{"formula": "vanadium chromium boride V₂CrB", "sg": "No. 62", "xc": "DFT (PBE)", "highest spin moment of any atom [μ_B]": 0.000}
{"formula": "ordered W₀.₅Mo₀.₅", "sg": "No. 65", "xc": "DFT-LDA", "V/N [Å^3/atom]": 15}
{"formula": "TiSnSrBaO₆", "sg": "No. 47", "case": "+1.5% uniaxial strain along [001], other dimensions held", "xc": "DFT (PBEsol)", "remark": "doubtful", "hole conductivity effective mass (directional harmonic mean) [m_0]": 1.084}
{"formula": "hafnium tin oxide Hf₃SnO₈", "sg": "No. 215", "xc": "r2SCAN meta-GGA", "V/N [Å^3/atom]": 11}
{"formula": "cesium rubidium manganese oxide Cs₄Rb₂Mn₂O₅", "sg": "No. 12", "xc": "PBE+U", "highest spin moment of any atom [μ_B]": 4.420}
{"formula": "strontium titanium niobium oxide Sr₂TiNbO₆", "sg": "No. 87", "case": "+1% uniaxial strain along [100]", "xc": "r2SCAN meta-GGA", "V/N [Å^3/atom]": 13}
{"formula": "niobium tin sulfide NbSnS₂", "sg": "No. 194", "case": "at 4.5 GPa", "xc": "r2SCAN meta-GGA", "change in cell volume [%]": -4.886}
{"formula": "PbFCl-type zirconium oxysulfide", "xc": "SevenNet-l3i5 (machine-learned potential)", "V/N [Å^3/atom]": 14, "observed": "ZrOS (P213): volume = 15.40 Å³/atom (diffraction)"}
{"formula": "Sb2S3", "sg": "C2/m", "xc": "PBE+D3(BJ)", "theoretical density [g/cm3]": 4.734, "average nearest-neighbor distance ⟨dNN⟩ [Å]": 2.514, "a [Å]": 14.01, "unit cell dimension b [Å]": 3.796, "cell length c [Å]": 9.003, "lattice angle β of the conventional cell [°]": 95.66, "observed": "Sb2S3 (Pnma): density = 4.64 g/cm³ (288 to 298 K)"}
{"formula": "platinum cobalt tin silicide PtCo₃Sn₂Si₂", "sg": "No. 6", "xc": "WC", "N(E) within ~0.2 eV of EF [states/eV per atom]": 0.576}
{"formula": "marcasite-type ruthenium diphosphide", "xc": "DFT (PBE)", "V/N [Å^3/atom]": 15, "observed": "volume = 14.42 Å³/atom (diffraction)"}
{"formula": "indium gold phosphide InAuP₂", "sg": "No. 115", "xc": "PET-OMat-S (machine-learned potential)", "bulk elastic modulus [GPa]": 62}
{"formula": "Fe₂CoPd intermetallic", "sg": "No. 123", "xc": "DFT (PBE)", "a [Å]": 2.744, "cell length c [Å]": 6.741, "theoretical density [g/cm3]": 9.063, "average nearest-neighbor distance ⟨dNN⟩ [Å]": 2.515}
{"formula": "PbGe9", "sg": "Imm2", "case": "-3% uniaxial strain along [100]", "xc": "DFT (PBE)", "a [Å]": 4.030, "unit cell dimension b [Å]": 20.91, "cell length c [Å]": 5.981, "theoretical density [g/cm3]": 5.673, "average nearest-neighbor distance ⟨dNN⟩ [Å]": 2.516, "minimum first-shell coordination distance d_min of Pb [Å]": 2.698}
{"formula": "Ru₆ZrGe₃Si₃", "sg": "No. 187", "xc": "DFT (PBE)", "E_form [eV per atom]": -0.3}
{"formula": "B2 nickel monoaluminide", "xc": "vdW-DF-cx", "remark": "without LO-TO splitting", "highest optical phonon frequency at Γ [1/cm]": 300}
{"formula": "zirconium diselenide", "sg": "No. 164", "xc": "PBE+D3(BJ)", "bulk elastic modulus [GPa]": 35}
{"formula": "NaCd₃ intermetallic", "sg": "No. 221", "xc": "PET-MAD-S 1.6 (machine-learned potential)", "V/N [Å^3/atom]": 23}
{"formula": "ordered InSe₀.₇₅S₀.₂₅", "sg": "No. 156", "xc": "r2SCAN+D4", "E_form [eV per atom]": -0.7}
{"formula": "tungsten disulfide", "case": "free-standing 2D crystal", "xc": "DFT (PBEsol)", "electron work function [eV]": 5.6}
{"formula": "Sc3V3Tl2C2", "sg": "P-4m2", "case": "-1% biaxial strain in the (110) plane", "xc": "DFT (PBE)", "strain perpendicular to the (110) plane [%]": 0.673}
{"formula": "AlNbO4", "sg": "Pbcn", "case": "-1.2% biaxial strain in the (001) plane", "xc": "r2SCAN meta-GGA", "energy difference ΔE with respect to the unstrained lattice [meV per atom]": 3.961, "⟨σ∥⟩ (tension positive) [GPa]": -5.347}
{"formula": "lead platinum sulfide PbPtS₄", "sg": "No. 164", "xc": "optB88-vdW", "N(E) within ~0.2 eV of EF [states/eV per atom]": 0.136, "arithmetic mean of the Voigt and Reuss shear moduli [GPa]": 22.19, "isotropic Young's modulus in the Voigt–Reuss–Hill (VRH) scheme [GPa]": 57.24, "C11 [GPa]": 142.2, "C12 [GPa]": 46.16, "C13 [GPa]": 27.04}
{"formula": "ordered InSe₀.₅S₀.₅", "sg": "No. 31", "xc": "DFT-LDA", "remark": "doubtful: it relaxed to a cell whose proportions differ from the given one's by over 8%", "computed lowest direct bandgap [eV]": 1.166}